Computed values

According to r2SCAN meta-GGA, MgZn2O3 in P63mc has a theoretical smallest valence-to-conduction band gap at the same k-point of 1.882 eV. As measured, MgZn2O3 (alloy, P63mc) has a band gap of 3.99 eV (film, optical transmission). At the DFT (PBEsol) level, SnPdCu2 in P21/m, monoclinic ((001) biaxial strain, ε = +1%) shows a D(E) averaged from about 0.2 eV below to about 0.2 eV above E_F of 0.349 states/eV per atom, an energy difference ΔE with respect to the unstrained lattice of 1.427 meV atom⁻¹ and a mean in-plane normal stress in the tension-positive convention of 1.757 GPa. At the PET-OMat-S (machine-learned potential) level, HgMn3Te4 in P-3m1 shows a formation energy per atom of -0.14 eV per atom. According to DFT (PBE), In2PN in P-4m2, tetragonal has a frequency of the lowest Γ-point optical mode (negative values denote imaginary frequencies) of 84.68 cm-1. At the r2SCAN+rVV10 level, Ga2LuLaO6 in I-42m, tetragonal shows a hole effective mass (harmonic mean over directions) of 0.961 m_e. At the HSE06@PBE level, B1 MgS shows a theoretical energy band gap of 3.90 eV. At the DFT (PBE) level, GeSi5 in I-4m2, tetragonal ((001) biaxial strain, ε = -0.75%) shows an energy difference ΔE with respect to the unstrained lattice of 1.212 meV atom⁻¹ and a mean in-plane normal stress in the tension-positive convention of -1.228 GPa. At the PET-OMat-S (machine-learned potential) level, Fe2MnNi2 in I4mm shows a formation energy per atom of -0.01 eV per atom. At the DFT (PBEsol) level, VNb2TaO10 in P-4, tetragonal shows an a-axis length of 6.841 Å, a unit-cell edge length c of 4.053 Å, a crystallographic density D_x of 5.057 g/cm^3, a mean NN distance of 1.776 Å, a min. V–1NN distance of 1.719 Å and a largest V–ligand distance in the first coordination shell of 1.719 Å. According to PBE+D3(BJ), Sb2S3 in R-3m, rhombohedral ((0001) biaxial strain, ε = -1.2%) has an a-axis length of 3.832 Å, a unit-cell edge length c of 27.50 Å, a crystallographic density D_x of 4.838 g/cm^3, a mean NN distance of 2.695 Å, a min. Sb–1NN distance of 2.654 Å and a largest Sb–ligand distance in the first coordination shell of 2.859 Å. In the lab, unstrained Sb2S3 (Pnma) shows a density of 4.6 g/cm³ (293 K). According to TASK, ordered W0.5Mo0.5Se2 in P-6m2, hexagonal (-1.5% axial strain in the [0001] direction) has a theoretical energy band gap of 1.00 eV. In the lab, W0.5Mo0.5Se2 (monolayer, P63/mmc) shows an optical gap of 1.57 eV (monolayer, 300 K, photoluminescence). At the PBE+D4 level, AlPN2 in Amm2 (remark: doubtful) shows a D(E) averaged from about 0.4 eV below to about 0.4 eV above E_F of 0.203 states/eV per atom. At the HSE06 hybrid DFT level, Cd4Mn2Se3Te3 in Pm (-1.2% biaxial strain in the (001) plane) shows a magnetization M of 0.83 μB/atom. At the r2SCAN meta-GGA level, TaW2Nb2 in I4/mmm (remark: doubtful: it includes the strain energy of another functional's geometry) shows a formation energy per atom of -0.04 eV per atom. At the HSE06@PBE level, MgBrI in P3m1 (-1.6% uniaxial strain along [11-20]) shows a theoretical energy band gap of 4.11 eV. At the DFT-LDA level, BiCdK in P4/nmm, tetragonal shows a V/N of 31.1 Å³ per atom.